Calculated properties

GGA-PBEsol predicts that SnSi2C3 [Cmc21, no. 36] (remark: doubtful) has a mean electron mass of 0.33 m_e.
LDA predicts that V3CN2 [R32, no. 155] (keeping the Nb3CN2 lattice) has a mean distance to the nearest neighbour of 2.212 Å and a mean distance from the V site to its 6 nearest neighbours of 2.215 Å.
SevenNet-l3i5 (machine-learned potential) gives Sn4Ag2NiPd [P-3m1, no. 164] an energy of formation of -0.19 eV/atom.
GGA-PBE gives NaO [P-62m, no. 189] (-2.4% (11-20) biaxial strain, out-of-plane dimension fixed) a mean distance to the nearest neighbour of 1.948 Å, a shortest distance from Na to its first shell of neighbours of 2.306 Å and a longest distance from Na to its first shell of neighbours of 2.455 Å.
In experiments on unstrained SnSe2 (1T layered hexagonal (trigonal), P-3m1), the band gap is 1.0 eV (optical absorption). LDA (VWN) gives 1T-SnSe2 [P-3m1] (-0.75% uniaxial strain along [0001]) a calculated band gap of 0.15 eV.
In the lab, Ge (P43212) shows a bulk modulus of 76 GPa (Ge-III, st12, pressure derivative fixed at 5, compression). GFN1-xTB (tight binding) gives Ge [P43212] a bulk modulus of 59 GPa.
HSEsol gives SnGeTi2O8 [P3, no. 143] (at 1.5 GPa) a calculated band gap of 5.39 eV.
LDA predicts that Co3Mn5N2 [Pmm2, no. 25] ([010], [100] shear strain component = +3.6%) (remark: doubtful) has a net moment of 0.75 μB/atom.
r²SCAN+rVV10 predicts that V3MoO6 [R3] (on the lattice of Nb3MoO6) (remark: doubtful) has a calculated band gap of 0.00 eV.
Experiment gives unstrained MoN (hexagonal, ordered, P63mc) a band gap of 0 eV (a metal, no gap). GGA-PBEsol gives WC-type MoN ([1-100] axis strained uniaxially by -1%) a calculated band gap of 0.00 eV.
GGA-PBEsol gives GaAlIn2N4 [Cm, no. 8] (+1% (100) biaxial strain) a longest distance from Ga to its first shell of neighbours of 2.014 Å and a strain normal to the (100) plane of -0.673 %.
AM05 predicts that Ti2SnPb3O9 [P4/mmm, no. 123] has a calculated band gap of 1.71 eV.
LDA gives NbW2MoSi8 [P2/m] (+1.5% biaxial strain in the (010) plane) a volume of 13.7 Å³/atom.
SevenNet-0+D3(BJ) (machine-learned potential) gives Hf2ZnMgO6 [R3, no. 146] a lowest optical phonon at the zone centre (negative if imaginary) of 111.9 cm⁻¹.
When Au (Fm-3m) is measured, the C44 is 42 GPa (fcc). LDA gives fcc Au an elastic constant C44 of 54.50 GPa.
r²SCAN gives Sc4GeO8 [C2/m, no. 12] a calculated smallest direct gap of 4.127 eV.
revPBE gives SnPbAu2Li4 [R3m, no. 160] an energy of formation of -0.46 eV/atom.
WC predicts that γ-AlTi [P4/mmm, no. 123] has a volume of 15.9 Å³/atom.
GGA-PBE gives a sheet of Pt4Tl2Bi3Br3 (remark: doubtful) an ionization energy of 4.97 eV.
GGA-PBE predicts that AlGaSb2 [P3m1, no. 156] (remark: without LO-TO splitting) has a top optical phonon of 305 cm-1.
revPBE gives a 2D sheet of MoSe2 (biaxial strain ε∥ = -1%) a lowest optical phonon at the zone centre (negative if imaginary) of 154.9 cm⁻¹.
GGA-PBEsol predicts that Co9NbTa2 [P-3m1, no. 164] (under uniaxial strain of +3% in the [11-20] direction, other dimensions fixed) has a density of states within about 0.4 eV of the Fermi level of 1.145 states/eV per atom, an energy relative to the unstrained cell of 14.44 meV/atom and a uniaxial stress, positive in tension of 12.97 GPa.
PET-OMat-S (machine-learned potential) predicts that ScGdTe2 [R-3m, no. 166] ([1-100] axis strained uniaxially by +1.6%) has a volume of 28.1 Å³/atom.
GGA-PBE predicts that Ni3TaTi2Ge3 [Amm2, no. 38] has a density of 8.754 g/cm³, a mean distance to the nearest neighbour of 2.475 Å, a lattice constant a of 3.722 Å, a lattice constant b of 10.87 Å, a lattice constant c of 6.291 Å and a mean distance from the Ni site to its first shell of neighbours of 2.667 Å.
GFN1-xTB (tight binding) predicts that WMoS2Se2 [Pm] (+3% biaxial strain in the (001) plane) has a hole mass (harmonic mean over directions) of 0.520 m_e, an energy relative to the unstrained cell of 18.77 meV/atom and a mean in-plane stress, positive in tension of 5.295 GPa.
Experimentally, PtTe2 (1T monolayer, P-3m1) has a band gap of 0.51 eV (monolayer, film, scanning tunneling spectroscopy). HSE06+SOC gives PtTe2 [P-3m1, no. 164] a calculated band gap of 0.00 eV.
LDA gives IrTiO4 [Cmmm, no. 65] ([001] axis strained uniaxially by +0.5%) a density of states within about 0.2 eV of the Fermi level of 0.350 states/eV per atom, an energy relative to the unstrained cell of 0.348 meV/atom and a uniaxial stress, positive in tension of 2.089 GPa.
TPSS gives In2TeSe [P4/mmm, no. 123] (remark: doubtful) a density of states within about 0.2 eV of the Fermi level of 0.498 states/eV per atom and a mean Fermi velocity of 6.731 10⁵ m/s.
PET-OMAD-S (machine-learned potential) predicts that HfTiCN [Cm, no. 8] has a volume of 10.8 Å³/atom.
r²SCAN gives a sheet of MgH2O2 a lowest optical phonon at the zone centre (negative if imaginary) of 283.7 cm⁻¹.
Experimentally, Sn (Fd-3m) has a density of 5770 kg/m³, or 5.77 g/cm³ (grey, 298 K) and a = 6.489 Å (298 K, semiconducting form). r²SCAN gives α-Sn a density of 5.573 g/cm³, a mean distance to the nearest neighbour of 2.843 Å, a lattice constant a of 6.565 Å and a mean distance from the Sn site to its 4 nearest neighbours of 2.843 Å.
GGA-PBEsol gives RuLiGa2 [Fm-3m] a density of states within about 0.2 eV of the Fermi level of 0.405 states/eV per atom, a mean Fermi velocity of 7.192 10⁵ m/s, a shear modulus (Hill average) of 47.75 GPa, a Young's modulus (Hill average) of 127.8 GPa, an elastic constant C11 of 152.9 GPa and an elastic constant C12 of 121.0 GPa.